Simulation summary

Calculations on VNb3Se8 (P3m1, #156) with PBE+D3(BJ) yield an a-axis lattice constant of 3.399 angstrom, a cell length c of 24.32 angstrom, a ρ_calc of 6.559 g/cc, a ⟨dNN⟩ of 2.566 angstrom, a minimum first-shell distance around Se of 2.495 angstrom and a longest Se–neighbour distance in the first coordination sphere of 2.594 angstrom.
With PBEsol, we obtain for willemite-II Si3N4 (I-43d, #220) (16 GPa) an a-axis lattice constant of 6.338 angstrom, a ρ_calc of 3.660 g/cc, a ⟨dNN⟩ of 1.718 angstrom, a minimum first-shell distance around N of 1.718 angstrom, a longest N–neighbour distance in the first coordination sphere of 1.718 angstrom and a ΔV/V0 of -5.428 %. As measured, Si3N4 (β, P63/m) at ambient pressure has a density of 3200 kg/m³.
Calculations on CuGd2O4 (I4/mmm, #139) (-1% [110] uniaxial strain) with PBEsol yield an a-axis lattice constant of 3.844 angstrom, a cell length c of 11.81 angstrom, a ρ_calc of 8.415 g/cc, a ⟨dNN⟩ of 2.113 angstrom, a minimum first-shell distance around Gd of 2.257 angstrom and a longest Gd–neighbour distance in the first coordination sphere of 2.257 angstrom. Experiment gives unstrained CuGd2O4 (I4/mmm) a = 3.892, c = 11.878 Å (295 K, X-ray diffraction).
Calculations on MoWRe2Te8 (Pm, #6) with PBE+D3(BJ) yield an a-axis lattice constant of 6.290 angstrom, a length of lattice vector b of 3.409 angstrom, a cell length c of 13.64 angstrom, a ρ_calc of 9.537 g/cc, a ⟨dNN⟩ of 2.692 angstrom and an angle β between the conventional lattice vectors a and c of 95.34 deg.
Calculations on ordered W0.5Mo0.5N (Imm2, #44) (-0.5% [100] uniaxial strain) with r²SCAN yield an a-axis lattice constant of 2.837 angstrom, a length of lattice vector b of 11.46 angstrom, a cell length c of 4.956 angstrom, a ρ_calc of 12.69 g/cc, a ⟨dNN⟩ of 2.165 angstrom and a minimum first-shell distance around Mo of 2.166 angstrom.
With r²SCAN, we obtain for a 2D form of C an a-axis lattice constant of 2.456 angstrom, a ⟨dNN⟩ of 1.418 angstrom, a distance between the outermost atomic planes of 0.000 angstrom, a minimum first-shell distance around C of 1.418 angstrom and a longest C–neighbour distance in the first coordination sphere of 1.418 angstrom.
Calculations on Bi3Te2Se (P3m1, #156) (-4.5% [1-100] uniaxial strain) with PBE+D3(BJ) yield an a-axis lattice constant of 4.220 angstrom, a cell length c of 23.79 angstrom, a ρ_calc of 8.462 g/cc, a ⟨dNN⟩ of 3.020 angstrom, a minimum first-shell distance around Se of 2.884 angstrom and a longest Se–neighbour distance in the first coordination sphere of 3.096 angstrom.
With PBEsol, we obtain for ordered Si0.5Ge0.25Sn0.25 (P-6m2, #187) (biaxially strained by -1.2% in the (0001) plane) an a-axis lattice constant of 4.004 angstrom, a cell length c of 13.53 angstrom, a ρ_calc of 4.377 g/cc, a ⟨dNN⟩ of 2.443 angstrom, a minimum first-shell distance around Si of 2.379 angstrom and a longest Si–neighbour distance in the first coordination sphere of 2.586 angstrom.
Calculations on IrSrBaO4 (I4mm, #107) with PBEsol yield an a-axis lattice constant of 3.945 angstrom, a cell length c of 12.89 angstrom, a ρ_calc of 7.965 g/cc, a ⟨dNN⟩ of 2.152 angstrom, a minimum first-shell distance around O of 1.978 angstrom and a longest O–neighbour distance in the first coordination sphere of 2.072 angstrom.
Calculations on Hg2Pt (P4/mmm, #123) with r²SCAN yield an a-axis lattice constant of 4.787 angstrom, a cell length c of 2.956 angstrom, a ρ_calc of 14.62 g/cc, a ⟨dNN⟩ of 2.813 angstrom, a minimum first-shell distance around Pt of 2.813 angstrom and a longest Pt–neighbour distance in the first coordination sphere of 2.956 angstrom. Experimentally, it has a = 4.687, c = 2.913 Å (diffraction) and a density of 15.6 g/cm³ (Hg2Pt type, tetragonal, calculated from lattice parameters).
Calculations on AlB5N6 (R3, #146) with PBEsol yield an a-axis lattice constant of 4.592 angstrom, a cell length c of 12.97 angstrom, a ρ_calc of 3.471 g/cc, a ⟨dNN⟩ of 1.590 angstrom, a minimum first-shell distance around B of 1.540 angstrom and a longest B–neighbour distance in the first coordination sphere of 1.678 angstrom.
Calculations on FeCoBaAs2 (I-4m2, #119) with PBEsol yield an a-axis lattice constant of 3.864 angstrom, a cell length c of 12.70 angstrom, a ρ_calc of 7.040 g/cc, a ⟨dNN⟩ of 2.509 angstrom, a minimum first-shell distance around Ba of 3.343 angstrom and a longest Ba–neighbour distance in the first coordination sphere of 3.864 angstrom.
Calculations on CuTi (P-6m2, #187) (biaxially strained by -0.8% in the (0001) plane) with PBEsol yield an a-axis lattice constant of 2.634 angstrom, a cell length c of 4.549 angstrom, a ρ_calc of 6.769 g/cc, a ⟨dNN⟩ of 2.634 angstrom, a minimum first-shell distance around Cu of 2.634 angstrom and a longest Cu–neighbour distance in the first coordination sphere of 2.736 angstrom. In experiments on unstrained CuTi (amorphous), the density is 6.25 g/cm³.
With PBEsol, we obtain for BiSn (I-4m2, #119) an a-axis lattice constant of 6.087 angstrom, a cell length c of 3.236 angstrom, a ρ_calc of 9.078 g/cc, a ⟨dNN⟩ of 3.149 angstrom, a minimum first-shell distance around Bi of 3.149 angstrom and a longest Bi–neighbour distance in the first coordination sphere of 3.236 angstrom.
Calculations on Ti2HfBa3O9 (Pmm2, #25) with PBE yield an a-axis lattice constant of 4.094 angstrom, a length of lattice vector b of 12.16 angstrom, a cell length c of 4.201 angstrom, a ρ_calc of 6.592 g/cc and a ⟨dNN⟩ of 2.134 angstrom.
With PBE, we obtain for TiNb2N3 (Immm) (+2% uniaxial strain along [001]) an a-axis lattice constant of 3.034 angstrom, a length of lattice vector b of 4.355 angstrom, a cell length c of 9.520 angstrom, a ρ_calc of 7.278 g/cc, a ⟨dNN⟩ of 2.150 angstrom and a minimum first-shell distance around Nb of 2.185 angstrom.
Calculations on Zn2CdMgTe4 (Cm, #8) with PBEsol yield an a-axis lattice constant of 16.35 angstrom, a length of lattice vector b of 4.416 angstrom, a cell length c of 7.691 angstrom, a ρ_calc of 5.237 g/cc, a ⟨dNN⟩ of 2.675 angstrom and an angle β between the conventional lattice vectors a and c of 117.3 deg.
With PBE, we obtain for Cu2NiSn (F-43m) (at 10 GPa) an a-axis lattice constant of 5.940 angstrom, a ρ_calc of 9.650 g/cc and a ⟨dNN⟩ of 2.572 angstrom.
With PBEsol, we obtain for TiAlO3 (Pm-3m, #221) (4 GPa) an a-axis lattice constant of 3.793 angstrom, a ρ_calc of 3.738 g/cc, a ⟨dNN⟩ of 2.054 angstrom and an average distance from the Al site to its 12 nearest neighbors of 2.682 angstrom.
With PBE, we obtain for Ti2TaBa3O9 (P4/mmm, #123) (+1.5% [110] uniaxial strain) an a-axis lattice constant of 4.090 angstrom, a cell length c of 12.24 angstrom, a ρ_calc of 6.754 g/cc, a ⟨dNN⟩ of 2.175 angstrom, a minimum first-shell distance around Ti of 1.966 angstrom and a longest Ti–neighbour distance in the first coordination sphere of 2.154 angstrom.
With r²SCAN, we obtain for WBa3O6 (R-3, #148) an a-axis lattice constant of 10.32 angstrom, a cell length c of 12.04 angstrom, a ρ_calc of 6.208 g/cc, a ⟨dNN⟩ of 2.152 angstrom, a minimum first-shell distance around W of 1.945 angstrom and a longest W–neighbour distance in the first coordination sphere of 1.952 angstrom.
With PBE, we obtain for CdNiLa (Pnma, #62) an a-axis lattice constant of 7.729 angstrom, a length of lattice vector b of 4.088 angstrom and a cell length c of 16.93 angstrom.
Calculations on Ti2PtNiSi4 (Pm) (-0.5% biaxial strain in the (010) plane) with PBE yield an a-axis lattice constant of 5.891 angstrom, a length of lattice vector b of 2.983 angstrom, a cell length c of 6.605 angstrom, a ρ_calc of 6.607 g/cc, a ⟨dNN⟩ of 2.448 angstrom and a minimum first-shell distance around Si of 2.375 angstrom.
Calculations on oP10-FeB4 (2.5 GPa) with PBEsol yield an a-axis lattice constant of 4.462 angstrom, a length of lattice vector b of 5.266 angstrom, a cell length c of 2.983 angstrom, a ρ_calc of 4.695 g/cc, a ⟨dNN⟩ of 1.757 angstrom and a minimum first-shell distance around Fe of 1.989 angstrom. In experiments on FeB4 (Pnnm), a = 4.579, b = 5.298, c = 2.999 Å (diffraction, on the paper's own axes).
With PBEsol, we obtain for PtCuAl (F-43m) an a-axis lattice constant of 5.684 angstrom, a ρ_calc of 10.33 g/cc and a ⟨dNN⟩ of 2.461 angstrom.
Calculations on Ga2In2SeTe3 (Fmm2, #42) (biaxially strained by -1.5% in the (001) plane) with LDA yield an a-axis lattice constant of 6.397 angstrom, a length of lattice vector b of 11.19 angstrom, a cell length c of 11.61 angstrom, a ρ_calc of 6.642 g/cc, a ⟨dNN⟩ of 2.694 angstrom and a minimum first-shell distance around Ga of 2.430 angstrom.
With r²SCAN, we obtain for Al2GaScO6 (R3, #146) an a-axis lattice constant of 4.975 angstrom, a cell length c of 13.24 angstrom, a ρ_calc of 4.643 g/cc and a ⟨dNN⟩ of 1.896 angstrom.
Calculations on NbTaLi2O6 (R3, #146) (biaxially strained by +2% in the (0001) plane) with PBE yield an a-axis lattice constant of 5.292 angstrom, a cell length c of 13.81 angstrom, a ρ_calc of 5.706 g/cc, a ⟨dNN⟩ of 1.958 angstrom, a minimum first-shell distance around Ta of 1.917 angstrom and a longest Ta–neighbour distance in the first coordination sphere of 2.120 angstrom.
Calculations on Al2InB2N5 (R3m, #160) with PBEsol yield an a-axis lattice constant of 2.973 angstrom, a cell length c of 37.28 angstrom, a ρ_calc of 4.546 g/cc and a ⟨dNN⟩ of 1.715 angstrom.
Calculations on Ni2Co3Si10 (C2/m, #12) (biaxially strained by -3% in the (001) plane) with PBEsol yield an a-axis lattice constant of 11.54 angstrom, a length of lattice vector b of 5.163 angstrom, a cell length c of 8.548 angstrom, a ρ_calc of 5.214 g/cc, a ⟨dNN⟩ of 2.266 angstrom and a minimum first-shell distance around Co of 2.255 angstrom.
With rev-vdW-DF2, we obtain for Ge4S2SeTe (Pm, #6) (biaxially strained by +2% in the (001) plane) (remark: doubtful) an a-axis lattice constant of 4.568 angstrom.
Calculations on ordered Mg0.5Zn0.5O (P3m1, #156) (1.5 GPa) with PBEsol yield an a-axis lattice constant of 3.257 angstrom, a cell length c of 5.106 angstrom, a ρ_calc of 4.308 g/cc, a ⟨dNN⟩ of 1.966 angstrom, a minimum first-shell distance around O of 1.957 angstrom and a longest O–neighbour distance in the first coordination sphere of 1.981 angstrom.